tetragonal Al5 Cu1 Mo1 W1 (space group P4/mmm, No. 123) (-3% (110) biaxial strain) was studied in EAM (force field), where its volume per atom equals 16 Å³/atom. rhombohedral C7 Si6 Ti1 (space group R3m, No. 160) was studied in GFN1-xTB (tight binding), where its volume per atom equals 11 Å³/atom. orthorhombic O6 Pb1 Sn1 Ti1 Zr1 (space group Imm2, No. 44) (-2.4% (001) biaxial strain) was studied in PET-OMAD-S (machine-learned potential), where its volume per atom equals 13 Å³/atom. Within DFT (PBE), tetragonal Hf1 O8 Zr3 (space group P-4m2, No. 115) is found to have a volume per atom of 11 Å³/atom. rhombohedral O6 Si1 Sn1 Zn2 (space group R3, No. 146) was studied in MACE-MPA-0 (machine-learned potential), where its volume per atom equals 11 Å³/atom. cubic Na1 Os1 S6 Sr2 (space group Fm-3m, No. 225) (external pressure of 6 GPa) was studied in MACE-MPA-0 (machine-learned potential), where its volume per atom equals 21 Å³/atom. beta-zirconium molybdate was studied in PET-OMat-S (machine-learned potential), where its volume per atom equals 14 Å³/atom. Experiment gives it a volume of 13.00 Å³/atom (diffraction). NiAs-type MgTe (space group P63/mmc) (+2% biaxial strain in the (10-10) plane) was studied in revPBE, where its volume per atom equals 28 Å³/atom. Measurements on unstrained MgTe (P63mc) find a volume of 32.42 Å³/atom (diffraction). hexagonal Mg1 Sn3 (space group P63/mmc, No. 194) was studied in PET-OMat-S (machine-learned potential), where its volume per atom equals 26 Å³/atom. orthorhombic barium indate (Ba2In2O5) (space group Ima2, No. 46) was studied in DFT (PBEsol), where its volume per atom equals 17 Å³/atom. Experimentally, Ba2In2O5 (Ima2) has a volume of 16.97 Å³/atom (diffraction). cubic F3 Nb1 Rb1 (space group Pm-3m, No. 221) (external pressure of 12 GPa) was studied in vdW-DF-cx, where its volume per atom equals 14 Å³/atom. monoclinic Al1 Ga2 In3 Sb6 (space group Cm, No. 8) was studied in r2SCAN meta-GGA, where its volume per atom equals 32 Å³/atom. Within MACE-MPA-0 (machine-learned potential), geikielite (magnesium titanate) (space group R-3, No. 148) (external pressure of 2.5 GPa) is found to have a volume per atom of 10 Å³/atom. In the lab, MgTiO3 (R-3) at ambient pressure shows a volume of 10.25 Å³/atom (diffraction). SnGeC14 (space group P-4m2) (-0.5% biaxial strain in the (001) plane) was studied in DFT (PBE), where its volume per atom equals 8 Å³/atom. Within DFT (PBEsol), HfZr2NbO8 (space group R-3m) (at 2.5 GPa) is found to have a volume per atom of 10 Å³/atom. Fe2SiO5 (space group Cmc21) was studied in PBE+U, where its volume per atom equals 11 Å³/atom. Pb5S3Te2 (space group I4/mmm) was studied in DFT-LDA, where its volume per atom equals 28 Å³/atom. aluminum arsenide (AlAs) was studied in PBE+D3(BJ), where its volume per atom equals 23 Å³/atom. Measurements on it find a volume of 22.67 Å³/atom (diffraction). Within EAM (force field), B2 CoAl (space group Pm-3m) is found to have a volume per atom of 13 Å³/atom. cubic lithium (Li) (space group Fm-3m, No. 225) was studied in DFT-LDA, where its volume per atom equals 19 Å³/atom. Experiment gives it a volume of 21.35 Å³/atom (diffraction). monoclinic Ga1 In3 N4 (space group Cm, No. 8) (Cm-type order, 46% pairs of dissimilar atoms) was studied in SevenNet-0 (machine-learned potential), where its volume per atom equals 15 Å³/atom. 14H-silicon carbide (-3.6% (0001) biaxial strain) was studied in DFT (PBEsol), where its volume per atom equals 10 Å³/atom. Measurements on unstrained SiC (P3m1) find a volume of 10.35 Å³/atom (diffraction). Within DFT (PBEsol), rhombohedral Li2 Si1 (space group R-3m, No. 166) (-2% strain applied along the [0001] axis) is found to have a volume per atom of 16 Å³/atom. monoclinic S4 Te4 V1 W3 (space group Pm, No. 6) was studied in PBE+D3(BJ), where its volume per atom equals 21 Å³/atom.